First-principles data

Calculations on CoZrP2 (P4/nmm) with MACE-MPA-0 (machine-learned potential) (remark: without LO-TO splitting) yield a top optical phonon of 360 cm⁻¹. In the lab, unstrained SiO2 (P42/mnm) shows an optical gap of 8.75 eV (single crystal, 290 K, optical absorption threshold). Calculations on β-tridymite SiO2 (-0.8% uniaxial strain along [0001]) with HSE06@PBE yield a calculated smallest direct gap of 7.181 eV. Calculations on Cu8CrO6 (P63cm) with PBE+U yield a volume of 13 Å³ per atom. Calculations on LiSrGaP2 (I-4m2) with SevenNet-l3i5 (machine-learned potential) yield a lowest optical phonon at the zone centre (negative if imaginary) of 50.04 cm⁻¹. With LAK, we obtain for MoSnS2Te2 (Imm2) a density of states within about 0.4 eV of the Fermi level of 0.371 states/eV per atom. With PET-OMat-S (machine-learned potential), we obtain for Nd2SbO2 (I4/mmm) (-1% biaxial strain in the (110) plane) an energy relative to the unstrained cell of 1.923 meV/atom and a mean in-plane stress, positive in tension of -1.405 GPa. With PBEsol0, we obtain for NaReO4 (I4_1/a) (on the lattice of AgReO4) a calculated smallest direct gap of 5.981 eV. With PET-OMat-S (machine-learned potential), we obtain for CuAlSiSe4 (I-4) an elastic constant C44 of 36.11 GPa. Experiment gives SrSe (Fm-3m) a band gap of 3.81 eV (NaCl type, single crystal, 2 K, indirect, X conduction band to Gamma valence band). Calculations on B1 SrSe with PBE0 yield a calculated band gap of 4.1 eV. With GLLB-SC, we obtain for Ba2ZrTiO6 (Amm2) (remark: doubtful) a hole mass (harmonic mean over directions) of 1.639 m_e. Calculations on Ge2Mn2O5 (P-3m1) with LDA (remark: doubtful: it includes the strain energy of another functional's geometry) yield an energy of formation of -1.5 eV per atom. With PBE, we obtain for Ag (Im-3m) a mean Fermi velocity of 13.70 10⁵ m/s, an elastic constant C11 of 81.17 GPa, an elastic constant C12 of 90.04 GPa and an elastic constant C44 of 52.41 GPa.